{"compound": "ordered Ga0.75Al0.25Sb0.75As0.25", "space_group": "Pm, monoclinic", "method": "TM", "remark": "doubtful: it includes the strain energy of another functional's geometry", "ΔHf [eV atom⁻¹]": -0.1}
{"compound": "Ga2Co3Ge2", "space_group": "Immm, orthorhombic", "method": "r2SCAN", "ΔHf [eV atom⁻¹]": -0.1}
{"compound": "PdCo4Mn", "space_group": "P2/m, monoclinic", "method": "PET-OMat-S (machine-learned potential)", "ΔHf [eV atom⁻¹]": 0.1}
{"compound": "Cu4PdSb", "space_group": "F-43m, cubic", "method": "RPA@r2SCAN", "ΔHf [eV atom⁻¹]": -0.1}
{"compound": "CaLa2InN", "space_group": "P4/mmm", "method": "BLYP", "remark": "doubtful: it includes the strain energy of another functional's geometry", "ΔHf [eV atom⁻¹]": -1.0}
{"compound": "Sc2EuO4I", "space_group": "P4/mmm, tetragonal", "method": "HSE06", "ΔHf [eV atom⁻¹]": -3.0}
{"compound": "Al2VTi5C4", "space_group": "P3m1, trigonal", "method": "r2SCAN+SOC", "ΔHf [eV atom⁻¹]": -0.9}
{"compound": "ZrLi2I6", "space_group": "R-3, rhombohedral", "method": "r2SCAN+D3(BJ)", "ΔHf [eV atom⁻¹]": -1.5}
{"compound": "La2Si3", "space_group": "Imm2", "method": "HSE06", "ΔHf [eV atom⁻¹]": -0.7}
{"compound": "Cs2SnP2", "space_group": "Ibam", "method": "PBEsol", "ΔHf [eV atom⁻¹]": -0.4}
{"compound": "Lu3GeS2", "space_group": "P-3m1", "method": "PBEsol", "ΔHf [eV atom⁻¹]": -1.6}
{"compound": "CdLiSb", "space_group": "P63mc, hexagonal", "method": "r2SCAN", "ΔHf [eV atom⁻¹]": -0.4}
{"compound": "SrLiAs", "space_group": "P4/nmm, tetragonal", "method": "LDA", "ΔHf [eV atom⁻¹]": -1.1}
{"compound": "Cu2PtMg3", "space_group": "P4/mmm, tetragonal", "method": "LDA", "remark": "doubtful: it includes the strain energy of another functional's geometry", "ΔHf [eV atom⁻¹]": -0.3}
{"compound": "CdHg4SSeTe3", "space_group": "Cm", "method": "PET-MAD-S 1.6+D3(BJ) (machine-learned potential)", "ΔHf [eV atom⁻¹]": -0.3}
{"compound": "BiScCd2O6", "space_group": "R3, rhombohedral", "method": "MACE-MPA-0 (machine-learned potential)", "ΔHf [eV atom⁻¹]": -1.8}
{"compound": "gamma-TiAl", "space_group": "P4/mmm", "method": "PBEsol", "ΔHf [eV atom⁻¹]": -0.4, "experiment": "formation enthalpy = -72.7 kJ/mol"}
{"compound": "Zr2TiRh", "space_group": "P4/mmm", "method": "HSE06", "ΔHf [eV atom⁻¹]": -0.5}
{"compound": "Sc3Bi2Se", "space_group": "Immm", "method": "r2SCAN-L", "ΔHf [eV atom⁻¹]": -1.0}
{"compound": "ZnNiRhZr", "space_group": "F-43m, cubic", "method": "r2SCAN", "ΔHf [eV atom⁻¹]": -0.6}
{"compound": "GaAgFr2F6", "space_group": "Fm-3m, cubic", "method": "r2SCAN+D3(BJ)-ATM", "ΔHf [eV atom⁻¹]": -2.7}
{"compound": "WRu", "space_group": "P4/nmm", "method": "HSE06", "ΔHf [eV atom⁻¹]": 0.1}
{"compound": "NiLa", "space_group": "R-3m, rhombohedral", "method": "r2SCAN", "ΔHf [eV atom⁻¹]": -0.2, "experiment": "NiLa (Cmcm): formation enthalpy = -49.6 kJ/mol (298 K, high temperature calorimetry)"}
{"compound": "Rh3HfTi2", "space_group": "P4/mmm, tetragonal", "method": "vdW-DF3-opt1", "ΔHf [eV atom⁻¹]": -0.8}
{"compound": "Sn2Ca", "space_group": "P-3m1, trigonal", "method": "PET-MAD-S 1.6 (machine-learned potential)", "ΔHf [eV atom⁻¹]": -0.5}
{"compound": "K5H3F2", "space_group": "C2/m, monoclinic", "method": "PBEsol", "ΔHf [eV atom⁻¹]": -1.2}
{"compound": "ordered Al0.25Ga0.75Se", "space_group": "C2, monoclinic", "method": "r2SCAN", "ΔHf [eV atom⁻¹]": -0.6}
{"compound": "GaZn2AgSr", "space_group": "Imm2, orthorhombic", "method": "SOGGA11", "ΔHf [eV atom⁻¹]": -0.3}
{"compound": "ordered Ba0.5Sr0.5PdSiGe2", "space_group": "Amm2, orthorhombic", "method": "vdW-DF3-opt1", "ΔHf [eV atom⁻¹]": -0.6}
{"compound": "SnSr2S3", "space_group": "C2/c, monoclinic", "method": "PBEsol", "ΔHf [eV atom⁻¹]": -1.6}
{"compound": "Ag2Pt3CoSc2", "space_group": "Fmmm, orthorhombic", "method": "PET-OMat-S (machine-learned potential)", "ΔHf [eV atom⁻¹]": -0.6}
{"compound": "Nb2TiSi2C5", "space_group": "R3m, rhombohedral", "method": "r2SCAN-L", "ΔHf [eV atom⁻¹]": 0.0}